Mg2CdZn3O6 (space group P3m1), N_O (site 3 of 6), 1 out of 18 | DFT (PBE) | substitution energy: 5.6 eV
Sn3PbTe4 (space group Pm-3m) | DFT (PBE) | volume: 34 Å³ per atom
c-elemental silicon | hybrid DFT (HSE06) | theoretical band gap: 1.2 eV [experiment: band gap = 1.1 eV (bulk)]
disilicon carbide (space group Imm2) | Tersoff (force field) | volume: 13 Å³ per atom
L12 PtAu3 | PET-MAD-S 1.6 (machine-learned potential) | bulk modulus: 137 GPa
BaLiAgGeSe4 (space group I-4), neutral Se_Ge, 32-atom host supercell, chemical potentials taken from the elemental phases | PET-OMat-S (machine-learned potential) | formation energy: 2.2 eV
Co3PdSi4 (space group R3), Ga_Si (next to 6 Co, 1 Pd and 6 Si), 6.25% Ga-doped | DFT (PBEsol) | density of states within about 0.4 eV of the Fermi level: 0.325 states/eV per atom
HfZrMo4 (space group F-43m), Ti_Hf, 1 out of 4 | DFT (PBE) | density of states within about 0.4 eV of the Fermi level: 0.643 states/eV per atom
cubic zirconium(III) nitride (001) surface, film thickness 6.8 Å | DFT (PBE) (remark: doubtful: it includes the strain energy of another functional's geometry) | surface energy: 1.3 J/m²
CaSn (space group Cmcm) | DFT (PBEsol) (remark: doubtful) | mean Fermi velocity: 3.910 10⁵ m/s
α-quartz silicon(IV) oxide (0001) surface, film thickness 9.1 Å | DFT (r2SCAN) (remark: doubtful: it includes the strain energy of another functional's geometry) | surface energy: 2.6 J/m² [experiment: SiO2 (quartz, P3121): mean surface energy = 0.78 J/m² (powder)]
Sr2Pt2Cd (space group Immm), (100) surface, 4.5 Å film | DFT (PBE) | work function: 3.0 eV
Co3Pd (space group Pmmm) | MACE-MPA-0 (machine-learned potential) | formation energy: 0.1 eV per atom
B3 magnesium monoxide | rigid-ion Morse (force field) | shear modulus (Hill average): 29.96 GPa | Young's modulus (Hill average): 83.03 GPa | elastic constant C11: 135.6 GPa | elastic constant C12: 114.2 GPa | elastic constant C44: 57.88 GPa [experiment: MgO (cubic, Fm-3m): shear modulus = 130.3 GPa; MgO (rock-salt, Fm-3m): Young's modulus = 300 GPa]
Zr2IrAuSn2 (space group R3m) | hybrid DFT (HSE06) | theoretical widest gap near the Fermi level: 1.567 eV | theoretical gap between filled and empty levels: 1.567 eV
Sc4Se2TeS3, sheet | DFT (PBEsol) (remark: doubtful) | ionization potential: 5.6 eV
monoclinic GaAlO3 (space group C2/m), (100) surface, 17.5 Å film | DFT (PBE) | theoretical band gap: 3.3 eV [experiment: GaAlO3 (alloy, R-3c): band gap = 6.45 eV (film, XPS energy-loss onset)]
In2AlP2As (space group P3m1) | PET-OMAD-S+D3(BJ) (machine-learned potential) | elastic constant C44: 26.51 GPa | Poisson's ratio (Hill average): 0.312 | Vickers hardness (empirical estimate): 4.582 GPa | longitudinal speed of sound in a polycrystal: 4.933 km/s | transverse speed of sound in a polycrystal: 2.577 km/s | elastic Debye temperature: 298.2 K
TaMo4 (010) surface (space group Fmmm), film thickness 6.8 Å | DFT (PBE) | mean distance to the nearest neighbour: 2.705 Å | distance between the film's outermost nuclei: 4.712 Å | shortest distance between two atoms: 2.672 Å
InGaAlN3 (space group Cm) | DFT (PBE) (remark: doubtful) | hole mass (harmonic mean over directions): 0.404 m_e
MgAg (space group Pm-3m) | DFT (LDA) | volume: 17 Å³ per atom [experiment: volume = 16.85 Å³/atom (diffraction)]
SiGe3N4O2 (space group P1), neutral v_N (site 1 of 4), 30-atom host supercell, chemical potentials taken from the elemental phases | SevenNet-l3i5 (machine-learned potential) | formation energy: 2.3 eV
Zn2GaAl3O8 (space group P1), neutral v_O (site 7 of 8), cell size N_atoms = 28 | DFT (PBEsol) | theoretical widest gap near the Fermi level: 2.316 eV | theoretical gap between filled and empty levels: 2.316 eV
Si2GeN4 (space group P1), Sb_Ge (site 2 of 4), 1 out of 4 | AM05 | theoretical widest gap near the Fermi level: 1.961 eV | theoretical gap between filled and empty levels: 0.143 eV